PBEsol run on rhombohedral Zn2CuBa (R-3m) finished: volume = 22.6 Å³/atom
PET-OMat-S (machine-learned potential) run on orthorhombic Ga3InPd8Sr4 (Fmm2) finished: volume = 23.1 Å³/atom
PET-MAD-S 1.6 (machine-learned potential) run on orthorhombic GaAl3V8 (Immm) finished: volume = 14.0 Å³/atom
HSE06 run on orthorhombic Au2Nb3Ta (Imma) finished: volume = 17.6 Å³/atom
MACE-MPA-0+D3(BJ) (machine-learned potential) run on HgSrO2 (R-3m) finished: volume = 20.6 Å³/atom [experiment: HgSrO2 (P3221): volume = 20.14 Å³/atom (diffraction)]
r²SCAN+D3(BJ) run on HfNb2Te6 (C2/m) finished: volume = 27.7 Å³/atom
PET-MAD-S 1.6 (machine-learned potential) run on tetragonal Ag5Au (P4/mmm) finished: volume = 17.5 Å³/atom
PET-OMat-S (machine-learned potential) run on orthorhombic CoSrN2 (Cmce) finished: volume = 14.1 Å³/atom
PBEsol run on Pb2Hg2SeS3 (P3m1) finished: volume = 26.8 Å³/atom
MACE-MPA-0 (machine-learned potential) run on hexagonal Ag3Sb (P63/mmc) finished: volume = 20.1 Å³/atom [experiment: Ag3Sb (Pmm2): volume = 18.69 Å³/atom (diffraction)]
r2SCAN run on Sc3GeS2 (Immm) finished: volume = 18.8 Å³/atom
SevenNet-l3i5 (machine-learned potential) run on Li3MnPt4Sn4 (P-43m) (remark: not the ground state) finished: volume = 20.0 Å³/atom